Calculated properties

Task: estimate the LAK result for lithium oxide in No. 225.
Answer: unit-cell edge length a 4.597 Å
Measurements on it find a = 4.62 Å (fluorite, X-ray diffraction).

Task: estimate the RPBE result for half-Heusler niobium iron antimonide.
Answer: isotropic shear modulus 77.3 GPa, effective isotropic Young modulus Y 199 GPa, Poisson's ratio of a randomly oriented polycrystal 0.289, elastic stiffness constant C11 296 GPa, elastic stiffness constant C12 87.8 GPa and elastic stiffness constant C13 87.8 GPa

Q: What does rVV10 give for body-centered cubic barium?
A: The isotropic shear modulus is 6.10 GPa, the effective isotropic Young modulus Y is 15.2 GPa, the Poisson's ratio of a randomly oriented polycrystal is 0.249, the elastic stiffness constant C11 is 13.3 GPa, the elastic stiffness constant C12 is 8.5 GPa and the elastic stiffness constant C13 is 8.5 GPa.
Experimentally, it has a shear modulus of 4.86 GPa, a Young's modulus of 12.4 GPa (bcc), a Poisson's ratio of 0.28 (bcc), a C11 of 12.6 GPa (single crystal) and a C12 of 8 GPa (single crystal).

Task: estimate the r²SCAN result for Sr2Si5N8 in No. 31.
Answer: atomisation energy per atom 5.74 eV/atom

Q: What does PBE0 give for sodium bromate in No. 198?
A: The atomic volume is 15.3 Å³ per atom.
Measurements on it find a volume of 15.09 Å³/atom (diffraction).

Task: estimate the vdW-DF3-opt2 result for La3Te4 in I-43d.
Answer: atomic volume 31.7 Å³ per atom
Experimentally, it has a volume of 31.79 Å³/atom (diffraction).

Task: estimate the LDA result for GdNi in Cmcm.
Answer: formation energy from the elements -0.41 eV/atom
When it is measured, the formation enthalpy is -60 kJ/mol (by direct synthesis calorimetry).

Task: estimate the r²SCAN result for L21 GaVCo2.
Answer: atomic volume 11.7 Å³ per atom
Measurements on GaVCo2 (Fm-3m) find a volume of 12.08 Å³/atom (diffraction).

Task: estimate the revPBE+D3 result for BaTm2CuO5 in Pnma.
Answer: atomic volume 13.2 Å³ per atom
Measurements on it find a volume of 13.39 Å³/atom (diffraction).

Task: estimate the HSE06+D3 result for sodium metaborate in No. 167.
Answer: calculated direct gap Eg^dir 6.15 eV

Task: estimate the revTPSS result for BeSO4 in I-4.
Answer: atomic volume 12.2 Å³ per atom
As measured, it has a volume of 11.59 Å³/atom (diffraction).

Task: estimate the HSE06 with spin-orbit coupling result for LiBaB9O15 in R-3c (on the r2SCAN structure).
Answer: calculated band-gap energy 7.43 eV

Q: What does RPA give for cuprostibite (dicopper antimonide) (geometry: r2SCAN)?
A: The atomisation energy per atom is 3.12 eV/atom.

Task: estimate the HSE result for cubic calcium titanate.
Answer: atomic volume 11.3 Å³ per atom
In the lab, CaTiO3 (Pnma) shows a volume of 11.17 Å³/atom (diffraction).

Q: What does AM05 give for face-centered cubic platinum?
A: The unit-cell edge length a is 3.908 Å.
In the lab, it shows a = 3.923 Å (cubic, 300 K).

Task: estimate the optB86b-vdW result for Sn2BaS5 in No. 56.
Answer: atomic volume 25.2 Å³ per atom
When it is measured, the volume is 25.21 Å³/atom (293 K, diffraction).

Q: What does revPBE give for aragonite calcium carbonate in No. 62?
A: The unit-cell edge length a is 5.944 Å, the unit-cell edge length b is 5.060 Å and the cell length c is 8.111 Å.
Measurements on it find a = 5.739, b = 4.962, c = 7.971 Å (diffraction, on the paper's own axes).

Q: What does GGA-PBE give for Bi4O3(BO3)2 in P21/c (remark: of the electrons alone, at long wavelengths)?
A: The n is 2.33 and the birefringence Δn is 0.0531.

Q: What does vdW-DF2 give for alpha-Ti in P63/mmc?
A: The atomic volume is 18.0 Å³ per atom.
When it is measured, the volume is 17.66 Å³/atom (diffraction).

Task: estimate the r²SCAN result for 1T-nickel ditelluride in No. 164.
Answer: sound velocity, longitudinal 3.09 km/s, transverse acoustic velocity 1.65 km/s and Debye temperature 172 K

Q: What does GGA-PBE give for ZnCs2Ge3S8 in No. 14?
A: The unit-cell edge length a is 7.378 Å, the unit-cell edge length b is 17.206 Å, the cell length c is 15.798 Å and the β is 120.26 degrees.

Q: What does SCAN give for Mo3Mn2O8 in No. 186?
A: The spin moment per Mn atom is 4.06 μB and the spin moment per Mo atom is 0.01 μB.
In experiments on it, the ordered moment is 4.3 μB (for Mn, 4.2 K, neutron powder diffraction).

Q: What does HSE06+D3 give for chalcopyrite ZnSnAs2 in I-42d?
A: The elastic stiffness constant C33 is 102 GPa, the elastic stiffness constant C44 is 48.9 GPa and the elastic stiffness constant C66 is 48.8 GPa.

Q: What does vdW-DF2 give for TlTaS3 in Pnma?
A: The formation energy from the elements is -0.97 eV/atom.

Q: What does GGA-PBE give for orthorhombic gadolinium orthoferrite (remark: of the electrons alone, at long wavelengths)?
A: The n is 3.38 and the birefringence Δn is 0.168.

Q: What does rVV10 give for 1T-titanium diselenide in No. 164?
A: The isotropic shear modulus is 23.1 GPa, the effective isotropic Young modulus Y is 57.8 GPa, the Poisson's ratio of a randomly oriented polycrystal is 0.254, the elastic stiffness constant C11 is 106 GPa, the elastic stiffness constant C12 is 26.4 GPa and the elastic stiffness constant C13 is 18.2 GPa.
Experimentally, it has a C11 of 120 GPa (trigonal, single crystal, inelastic neutron scattering) and a C12 of 42 GPa.

Task: estimate the r²SCAN result for K2FeGe3Se8 in P21.
Answer: unit-cell edge length a 7.480 Å, unit-cell edge length b 12.611 Å, cell length c 17.708 Å and β 97.17 degrees

Q: What does vdW-DF-cx give for wurtzite indium nitride?
A: The bulk elastic modulus is 133 GPa.
As measured, it has a bulk modulus of 144 GPa (wurtzite, X-ray diffraction).

Q: What does r²SCAN give for zircon lutetium orthovanadate (remark: the highest polar mode's)?
A: The long-wavelength transverse optical (TO) phonon frequency is 833 cm-1.

Task: estimate the r²SCAN result for InBr in Cmcm.
Answer: calculated band-gap energy 1.28 eV
Measurements on InBr (Cmcm) find a band gap of 2.13 eV (an indirect exciton gap, at 2 K, by wavelength-modulated absorption, on a single crystal).

Q: What does LAK give for ilmenite iron(II) titanate (geometry optimized at the r²SCAN+U level)?
A: The calculated band-gap energy is 0.64 eV.

Task: estimate the GGA-PBE result for hcp holmium in No. 194.
Answer: atomic volume 31.4 Å³ per atom
Experimentally, it has a volume of 31.12 Å³/atom (diffraction).